Computed values

DFT-r2SCAN gives a (213)-oriented surface of SrGe$_{2}$ (strontium digermanide) (I4$_{1}$/amd) a workfunction of 3.1 eV.

DFT-r2SCAN predicts that Sc$_{5}$GeTe$_{4}$ (R$\bar{3}$m) has a cell volume per atom of 25 Å³ per atom.

r²SCAN+rVV10 gives Nb$_{3}$TeI$_{7}$ (P3m1) a bulk elastic modulus of 28 GPa.

DFT-HSE06 gives ErNaP$_{2}$S$_{6}$ (P$\bar{1}$) (remark: 4f levels left out) a calculated E$_{g}$ (direct) of 3.62 eV.

As measured, ZnAs2 (P21/c) has a band gap of 1.05 eV (monoclinic, exciton optical spectroscopy). GW (G0W0@r²SCAN) gives monoclinic zinc diarsenide (start: r²SCAN) a calculated bandgap energy of 1.0 eV.

DFT-r2SCAN gives La5Si3O (I4/mcm) a cell volume per atom of 26 Å³ per atom.

Experiment gives PbClF (P4/nmm) a band gap of 5.2 eV (single crystal, reflection spectroscopy). r²SCAN+rVV10 gives matlockite (lead chloride fluoride) (P4/nmm) a calculated bandgap energy of 3.9 eV.

r²SCAN with the coupling to phonons gives titanium aluminum oxide (Ti$_{3}$AlO) (Cmcm) a Sommerfeld coefficient γ (r2SCAN, SOC-corrected where applicable) of 8.76 mJ/(mol K²).

r²SCAN+rVV10 gives zinc indium tin phosphide (ZnIn$_{2}$SnP$_{4}$) (I$\bar{4}$2m) a calculated Kane energy parameter of the lowest vertical band-to-band transition of 7.95 eV.

HSE06, on the structure from r²SCAN, of the electrons alone, at long wavelengths gives Mn$_{3}$Si$_{2}$Se$_{6}$ (P$\bar{3}$1c) a HSE06 refractive index of 2.657 and a birefringence Δn calculated with HSE06 of 0.249.

Experimentally, Lu2O3 (Ia-3) has a volume of 14.04 Å³/atom (diffraction). DFT-HSE06 predicts that cubic lutetium sesquioxide has a cell volume per atom of 14 Å³ per atom.

r²SCAN+rVV10 predicts that aluminum bismuth arsenide (Al$_{2}$BiAs) (P$\bar{4}$m2) has a calculated density of 5.21 g/cm^3, an energy relative to competing phases of 77 meV per atom and a cohesive energy per atom of 3.50 eV/atom.

r²SCAN+rVV10 gives a (111)-oriented surface of dysprosium zinc sulfide (Dy$_{2}$ZnS$_{4}$) (Pnma) a surface energy per unit area of 0.9 J m-2.

r²SCANh gives Sr$_{3}$Ge$_{2}$O$_{7}$ (P2$_{1}$/c) a calculated E$_{g}$ (direct) of 5.04 eV, a calculated band gap in the presence of spin-orbit coupling of 5.04 eV, a calculated density of 4.43 g/cm^3 and an energy relative to competing phases of 2 meV per atom.

DFT-HSE06 predicts that LuScB$_{2}$O$_{6}$ (R$\bar{3}$) has a HSE06 lattice thermal conductivity along the most conductive direction at 300 K of 10.23 W m⁻¹ K⁻¹.

r²SCAN, harmonic gives iron nickel arsenide (Fe$_{3}$NiAs$_{4}$) (Pm) a highest frequency in the r²SCAN phonon dispersion of 303 cm^-1, a lowest cell-doubling phonon frequency (r2SCAN, negative if imaginary) of 78 cm^-1, an upper edge divided by lower edge of the lowest-frequency gap in the r2SCAN phonon spectrum (set to 1 without a gap) of 1 and a harmonic ρc_v(298 K) from r2SCAN of 2.738 MJ/(m³·K).